When FeSb$_{2}$ [I4/mcm, tetragonal] is calculated with r²SCAN+SOC, the calculated band gap is 0.00 eV. Measurements on FeSb2 (Pnnm) find a band gap of 0.03 eV (single crystal, thermally activated resistivity).

We ran HSE06+D3(BJ) on Hf$_{3}$Te$_{2}$ [I4/mmm, tetragonal] (+1.5% biaxial strain in the (001) plane) and found that its calculated band gap is 0.00 eV.

We ran r²SCAN+D4 on Ga$_{2}$BiAsO$_{8}$ [Cmmm, orthorhombic] (on the lattice of Ga2BiSbO8) and found that its calculated band gap is 0.00 eV.

When ScZnIn$_{2}$ [P4/mmm, tetragonal] is calculated with HISS, the calculated band gap is 0.00 eV.

When CdI2-type HfSe$_{2}$ (+2.4% shear strain between [1-100] and [11-20]) is calculated with HSE06+D3(BJ), the calculated band gap is 1.04 eV. Experimentally, unstrained HfSe2 (CdI2 type, P-3m1) has a band gap of 1.13 eV (indirect, optical absorption).

When Pb$_{6}$SiO$_{8}$ [F$\bar{4}$3m, cubic] (on the lattice of Sn6SiO8) is calculated with HSE06, the calculated band gap is 2.84 eV.

When CdThF$_{6}$ [Fm$\bar{3}$m, cubic] is calculated with r²SCAN+D3(BJ), the calculated band gap is 6.25 eV.

We ran BEEF-vdW on Li$_{2}$InBr$_{3}$ [P$\bar{4}$m2, tetragonal] (at 4 GPa) and found that its calculated band gap is 2.95 eV.

We ran HISS on TaNbNi$_{4}$Al$_{6}$ [I4/mmm, tetragonal] and found that its calculated band gap is 0.00 eV.

We ran MGGAC on V$_{2}$MnRu$_{3}$ [P4/mmm, tetragonal] (remark: not the ground state) and found that its calculated band gap is 0.00 eV.

We ran B3LYP on WSSe [R3m] and found that its calculated band gap is 1.93 eV. Experimentally, WSSe (R3m) has an optical gap of 1.77 eV (film, 1 layer, 295 K, micro-photoluminescence peak).

We ran r²SCAN+D4 on Sr$_{2}$CuO$_{3}$ [Immm, orthorhombic] (+2% biaxial strain in the (010) plane) and found that its calculated band gap is 0.00 eV. As measured, unstrained Sr2CuO3 (single-chain cuprate, Immm) has a band gap of 1.5 eV.

We ran HSE06 on Hg2Zn3S5 [R3m] and found that its calculated band gap is 1.32 eV.

When TiIrPt [P6$_{3}$/mmc, hexagonal] is calculated with LDA, the calculated band gap is 0.00 eV.

We ran AM05 on MoPtO$_{4}$ [I4$_{1}$md, tetragonal] and found that its calculated band gap is 0.00 eV.

We ran SOGGA11 on Sc$_{3}$As$_{2}$S [Immm, orthorhombic] and found that its calculated band gap is 0.00 eV.

When Ge2SiC [Pmm2] (+1.5% biaxial strain in the (001) plane) is calculated with optPBE-vdW, the calculated band gap is 0.00 eV.

When NbNiSi [I4/mmm, tetragonal] is calculated with LDA, the calculated band gap is 0.00 eV.

We ran HSE06 on ZnZrF$_{6}$ [R$\bar{3}$, rhombohedral] and found that its calculated band gap is 8.52 eV.

We ran r²SCAN+rVV10 on NiPdO$_{2}$ [I4$_{1}$22, tetragonal] and found that its calculated band gap is 0.00 eV.

When WSbO4 [Pnc2] is calculated with HSE12s, the calculated band gap is 0.00 eV.

When Ba$_{4}$As$_{5}$P$_{7}$ [P1, triclinic] is calculated with HSE06, the calculated band gap is 1.87 eV.

When HfTiS$_{6}$ [Pm, monoclinic] is calculated with HSE06+D3, the calculated band gap is 1.43 eV.

When LiSeO$_{3}$F [C2/m, monoclinic] (on the lattice of LiSO3F) is calculated with r2SCAN, the calculated band gap is 4.49 eV.